DFT results

## tetragonal Bi2Pd, compare: structure
DFT (LDA) results
V_0 (LDA): 23.50 Å³/atom
formation energy in the local density approximation: -0.222 eV per atom
observed: volume = 24.46 Å³/atom (diffraction)

## SnPtTh (F-43m, no. 216)
r²SCAN+rVV10 results
formation enthalpy: -1.16 eV per atom

## PuS (plutonium monosulfide) (R-3m, no. 166)
DFT-PBEsol results
PBEsol energy gap between non-f states at the valency found in the Hubbard-I limit: 0.0 eV

## ZnTe with P impurities at 10^17.9 cm⁻³, grown at 700 °C under conditions corresponding to 0.1 on a scale from anion-poor (0) to anion-rich (1)
VASP (PBEsol) results
remark: in holes, at the solubility limit
doping limit in cm⁻³ (log10): 20.05

## Y2GeCl2 (R-3m, no. 166)
r²SCAN+rVV10 results
barrier height for layer gliding: 1.82 meV Å⁻²

## HfN/(AlN)_14/GaN stack (ε = −2.4%, In in channel plane 4)
Our DFT code (LDA) results
remark: planes in order from the GaN
n_s: 41.2 10¹²/cm²
⟨Φ_B⟩: 1.54 eV
smallest buckling amplitude among the nitride planes: 0.58 Å
depth of the confined electron gas: 7.59 Å
energy spacing of the quantised sub-bands: 1.11 eV

## Sr2YTaO6 (P21/c)
DFT-r2SCAN results
cell volume per atom: 14.1 Å³/atom
observed: volume = 14.04 Å³/atom (293 K, diffraction)

## gamma-silver sulfide iodide
r²SCAN+rVV10 results
cell volume per atom: 23.0 Å³/atom
observed: volume = 23.27 Å³/atom (diffraction)

## Cu2HfP2 (P-3m1, no. 164)
DFT-r2SCAN results
net magnetic moment μ: 0.00 μB/atom

## (110) SnCa6SbO2 surface (Fm-3m, no. 225), another cut
DFT-r2SCAN results
surface energy per unit area: 0.95 J/m2

## 4H polytype of SiC containing 10^16.7 Ga dopant atoms/cm³ after growth at 1550 °C in a 10^−1 bar hydrogen ambient with anion share 1
VASP (PBEsol) results
remark: hydrogen from H2 or its compound with the anion, whichever gives it the lower chemical potential
log₁₀ of the free-hole density n_h in cm⁻³: 16.51
acceptor level above the valence band maximum: 0.160 eV
dopant supersaturation: -0.898 eV

## TaCu3Te2Se2 (P3m1, no. 156)
HSE06+D3 results
formation enthalpy: -0.28 eV per atom